First-principles data

r²SCAN gives V4C2PS (No. 187) a lattice constant a of 3.091 Å and a lattice constant c of 10.74 Å.
GGA-PBEsol predicts that AlFe3Si2 (No. 123) has a density of states within about 0.4 eV of the Fermi level of 0.625 states/eV per atom.
r²SCAN+SOC predicts that a (10-11)-oriented Zn2Au2Pd surface (No. 166) (10.8 Å film) has a calculated band gap of 0.00 eV.
GGA-PBEsol predicts that CaPdAs2 (Cmcm) has an elastic Debye temperature of 238.8 K.
PBEsol+D3 predicts that F substituting for O (2-fold site) in RbIO3 (Pmn21) (1 in 24) has a calculated gap between filled and empty levels of 0.490 eV.
r²SCAN+D3(BJ) predicts that As2SeSBr2 (No. 6) has a volume of 26.1 Å³ per atom.
r²SCAN gives Mo substituting for Nb (3-fold site) in Nb4AlC3 (P63/mmc) (4.17% Mo) a lattice constant a of 3.142 Å, a lattice constant c of 24.19 Å, a mean distance from the doped site to its 3 nearest neighbours of 2.117 Å and a change in volume per atom of -0.377 %.
r²SCAN predicts that ZrTiTaGe2 (Cmmm) has a calculated band gap of 0.00 eV.
HISS gives a (110)-oriented RuNb2Te4 surface (No. 12) (10.6 Å film) (remark: doubtful: it includes the strain energy of another functional's geometry) a surface energy of 0.67 J/m².
vdW-DF-C09 predicts that HfCu2Se3 (No. 11) (remark: doubtful: it includes the strain energy of another functional's geometry) has a formation energy of -0.65 eV per atom.
Experiment gives TiRu (Pm-3m) a formation enthalpy of -154 kJ/mol (calorimetry). BLYP gives B2 TiRu (Pm-3m) (remark: doubtful: it includes the strain energy of another functional's geometry) a formation energy of -0.74 eV per atom.
HSE03 predicts that the (101) surface of LaNi4Zn2 (I4/mmm) (11.7 Å film) has a calculated band gap of 0.00 eV.
TASK predicts that Br_O (site 1 of 4) in Ruddlesden–Popper Ti3Sr4O10 (10% Br) has a net spin moment of the cell of 1 μB and a largest spin moment on one atom of 0.912 μB.
mBEEF predicts that Zr_Sn^× (site 3 of 4) in Sn4ZrS4Se6 (No. 156) (45-atom cell, from the pure elements) (remark: doubtful: it includes the strain energy of another functional's geometry) has a formation energy of -2.80 eV.
r²SCAN gives BeCd5S3Te3 (No. 8) a mean distance from Cd to its 4 nearest neighbours of 2.693 Å.
rev-vdW-DF2 predicts that a free-standing 2D crystal of GeSb2Se4 (No. 160) (1 layer) (remark: doubtful) has an electron affinity of 5.76 eV.
GGA-PBEsol predicts that CrW3B4 (No. 1) has a density of states within about 0.4 eV of the Fermi level of 0.465 states/eV per atom.
r²SCAN predicts that Pb substituting for Al (site 1 of 2) in In3Al2P5 (Cm) (1 in 6) has a lattice constant a of 7.099 Å, a lattice constant b of 4.098 Å, a lattice constant c of 16.77 Å, a mean distance from the doped site to its 4 nearest neighbours of 2.745 Å and a change in volume per atom of 2.555 %.
PET-MAD-S 1.6 (machine-learned potential) predicts that Ga2Pt4CdMg (No. 65) (remark: doubtful: the cell and its end members may not have kept one structure) has an energy of mixing from MgPt2Ga and CdPt2Ga in the I4/mmm structure of 3.617 meV/atom.
GGA-PBEsol gives PtNiRh2Ge2 (No. 115) a volume of 15.0 Å³ per atom.
PET-OMat-S (machine-learned potential) gives ordered In0.5Al0.5Se (No. 15) a volume of 28.7 Å³ per atom.
LDA (VWN) predicts that a (100)-oriented CrB-type VB surface (No. 63) (9.0 Å film) has a density of states within about 0.2 eV of the Fermi level of 0.697 states/eV per atom.
PET-OMat-S (machine-learned potential) gives Hf4VN4 (I4/m) a bulk modulus of 211 GPa.
HSE12s predicts that a (110)-oriented KRb2OCl surface (No. 63) (15.8 Å film) has a calculated band gap of 1.81 eV.
r²SCAN gives Vac_W^× (next to 2 Mo and 6 W) in ordered W0.875Mo0.125 (No. 229) (32-atom cell) a density of states within about 0.4 eV of the Fermi level of 0.456 states/eV per atom.
GGA-PBEsol predicts that Mg_Sc in Sc2LuLaO6 (No. 44) (1 in 6) has a substitution energy of 4.57 eV.
MS-B86bl gives Zn substituting for Mg in MgNi4Sb (F-43m) (1 in 4) a density of states within about 0.4 eV of the Fermi level of 0.901 states/eV per atom.
LAK predicts that CuNi4Ti (No. 216) has a density of states within about 0.4 eV of the Fermi level of 0.667 states/eV per atom.
r²SCAN predicts that Pt_Ag (next to 12 Ag) in Cu2Ag3 (No. 166) (1 in 21) has a lattice constant a of 2.795 Å, a lattice constant c of 33.38 Å, a mean distance from the doped site to its 12 nearest neighbours of 2.847 Å and a change in volume per atom of -0.437 %.
GGA-PBEsol gives a (001)-oriented Zn2CuP2O8 surface (No. 2) (18.4 Å film) an electron affinity of 6.36 eV.
HSE predicts that a (10-11)-oriented In4Sr2Ba3 surface (No. 164) (4.6 Å film) (remark: doubtful: the average over energy may be far from the value at the Fermi level itself, and can even change the other way) has a density of states within about 0.2 eV of the Fermi level of 0.635 states/eV per atom.
vdW-DF predicts that a free-standing 2D crystal of CrSCl (No. 59) (2 layers) has a cleavage energy of 0.33 J/m².